Mg4CdS5 in I-4, Ag on Cd's site; the study of a defect (r2SCAN+rVV10, along one configuration coordinate); acceptor-related photoluminescence bandwidth (room temperature) 0.37 eV; defect Huang-Rhys factor S 10.0
Mn5Co6Si in Immm; the study of a magnetic slab (r2SCAN); increase in the most magnetic element's local moment at the surface 0.55 μB
Nb4KrF22 in P-1; r2SCAN+rVV10; E_f -2.99 eV per atom
LaCo₂B₂ in I4/mmm; r2SCAN+rVV10; computed band gap 0.00 eV [observed: band gap = 0 eV (metallic, no gap)]
Mg₃V₂O₈ in Cmce; r2SCAN; density 3.52 g/cc; decomposition energy ΔE_d (compound minus competing phases) -28 meV/atom; cohesive energy 5.70 eV per atom [observed: density = 3.473 g/cm³ (orthorhombic, calculated from unit cell, X-ray)]
AlSeI in Pnma, aluminum-site beryllium; the study of a defect (r2SCAN+rVV10, against HSE06's band edges, with one trapped carrier's self-interaction removed); defect formation energy at mid-gap under the most favorable growth conditions 0.79 eV; acceptor-related emission peak energy 1.30 eV
La₃Sc₂Hf₅N₁₀(100) slab in C2/m; r2SCAN; surface energy 0.99 J m⁻²
BaAc₂GeSe₂ in P6₃/mmc; r2SCAN+rVV10; density 6.58 g/cc; cohesive energy 5.00 eV per atom
Fe₂GaV₃O₁₂ in P1̄; r2SCAN+U; B_0 98 GPa
Ni9IrPt2 in C2/m; r2SCAN; maximum atomic magnetic moment μ_max 0.90 μB; spontaneous magnetization 0.73 T; abs(P(E_F)) 69 %; energy of the lowest non-ferromagnetic order relative to the ferromagnetic state 53 meV per magnetic atom
K₄Mo₁₄N₂₁ in P6̄; r2SCAN; net spin moment 0.00 μ_B/atom
NiHfO₃ in R3̄; r2SCAN+U; maximum atomic magnetic moment μ_max 1.72 μB; spontaneous magnetization 0.00 T; energy of the lowest non-ferromagnetic order relative to the ferromagnetic state -2 meV per magnetic atom
SmCoGe₂ in Cmcm; r2SCAN; density 8.17 g/cc
Ti2Ir in I4/mmm, (103) surface; r2SCAN; work function Φ 4.51 eV
BeAl₆As₄Se₄ in F4̄3m; r2SCAN+rVV10; net spin moment 0.00 μ_B/atom
MnSn2O5 in Cc, (11-1) surface; r2SCAN (remark: may be polar); surface energy 1.32 J m⁻²
Sc₂CoGe₆(001) slab in Cmce; PET-MAD; non-dissociative CH₄ adsorption energy for structures optimised and evaluated with a machine-learning interatomic potential -0.15 eV
KBaScMoO₆ in P6₃mc; r2SCAN; density 4.75 g/cc; decomposition energy ΔE_d (compound minus competing phases) 109 meV/atom; cohesive energy 5.76 eV per atom
InBN₂(102) slab in I4̄2d; r2SCAN; surface energy 1.29 J m⁻²
Gd3Co in Pnma; r2SCAN (remark: the magnetic order is undecided); net spin moment 0.00 μ_B/atom
PdTeSe in P3m1; r2SCAN+rVV10; exfoliation energy per unit area 40.7 meV/Å^2; non-dispersion part of the exfoliation energy 19.6 meV/Å^2
CuAu2O4 in I41/a; r2SCAN+U+rVV10; maximum atomic magnetic moment μ_max 0.67 μB; spontaneous magnetization 0.14 T; energy of the lowest non-ferromagnetic order relative to the ferromagnetic state 1 meV per magnetic atom
fluorite CeO₂; r2SCAN; single-particle level of the hole polaron measured from the VBM 0.77 eV; E_ST(h⁺) 0.09 eV
LiAg3W2O8 in Pnnm; r2SCAN+U; B_0 77 GPa